Simulation summary

* orthorhombic BiSb3Se2Te4 [Imm2], at 1.5 GPa: DFT (LDA) computed band gap 0.0 eV
* 1T-HfSe2 [P-3m1]: vdW-DF-C09 computed band gap 0.3 eV; vs measured: band gap 1.1 eV
* orthorhombic VTa3O8 [Immm], at 20 GPa: DFT-PBEsol computed band gap 0.0 eV
* hexagonal Al2BN3 [P63mc], at 4 GPa: HSE06@PBE computed band gap 5.8 eV
* trigonal Ga5SbSe2Te7 [P3m1]: rVV10 computed band gap 0.0 eV
* rhombohedral PtCo3GeSi3 [R3], +1.5% biaxial strain in the (11-20) plane, other dimensions held: DFT-PBE computed band gap 0.0 eV
* tetragonal TaLuO4 [P-4m2], at 6 GPa: PBE0@PBE computed band gap 5.2 eV
* α-B6O, +1.6% uniaxial strain along [1-100]: r²SCAN+rVV10 computed band gap 2.1 eV
* demicheleite-(Cl) (BiSCl), +1% biaxial strain in the (001) plane, other dimensions held: DFT (r2SCAN) computed band gap 2.2 eV; vs measured: unstrained BiSCl (Pnma): band gap 1.89 eV (experimental value quoted from Springer Materials)
* rhombohedral HgCaBr3 [R3c]: PBE+D3(BJ) computed band gap 0.0 eV
* orthorhombic Ni2Pt3CoFe2 [Cmmm]: DFT (r2SCAN) computed band gap 0.0 eV
* SnSSe, isolated sheet: DFT-PBE computed band gap 1.0 eV
* cinnabar-type HgTe: hybrid DFT (HSE06) computed band gap 1.1 eV; vs measured: HgTe (phase not stated): band gap 0.0 eV (zero-gap material)
* hexagonal ordered InSe0.5S0.5 [P-6m2]: PBE0@PBE computed band gap 1.9 eV
* tetragonal ordered Sc0.5Al0.5N [P4/mmm], +0.8% biaxial strain in the (110) plane: HSE03 computed band gap 1.6 eV
* orthorhombic Al2Ba3Si2 [Immm], +1% biaxial strain in the (010) plane: PBE+D3 computed band gap 0.0 eV
* monoclinic Ni3PtGeSi3 [Pm], +0.5% biaxial strain in the (001) plane: DFT-PBE computed band gap 0.0 eV
* rhombohedral Cu3InO2 [R-3m]: DFT-PBEsol computed band gap 0.0 eV
* tetragonal SnO2 [P42/nmc]: r²SCAN0 computed band gap 3.5 eV; vs measured: SnO2 (rutile, P42/mnm): band gap 3.6 eV (direct, low temperature)
* rhombohedral CuHgC2O6 [R-3]: DFT-PBE computed band gap 0.0 eV
* NaCuGaS3 [Imm2]: DFT-PBE computed band gap 0.0 eV
* 4H-ZnS [P63mc]: DFT (r2SCAN) computed band gap 2.8 eV; vs measured: band gap 3.85 eV (4H)
* rhombohedral ZrFe2SrO6 [R32]: HSEsol computed band gap 3.6 eV
* monoclinic SnGe2N4 [P21/m], -1.5% biaxial strain in the (100) plane, other dimensions held: DFT (r2SCAN) computed band gap 1.8 eV